First-principles data

Calculations on Hf₃B₂N (P-3m1) (+2.4% uniaxial strain along [0001]) with DFT (r2SCAN) yield a volume per atom of 13.3 Å³ per atom. With PBE0, we obtain for ordered Cs₀.₅Rb₀.₅CuF₃ (I422) (at 4 GPa) a volume per atom of 14.5 Å³ per atom. With TASK, we obtain for AuIrS₄ (P2/m) (+2.25% biaxial strain in the (001) plane) (remark: doubtful) a hole effective mass (harmonic mean over directions) of 0.871 m₀. Experimentally, CuAl2 (I4/mcm) has a bulk modulus of 117 GPa (powder, equation of state fit). With DFT-PBEsol, we obtain for CuAl2 (I4/mmm) a K0 of 105 GPa.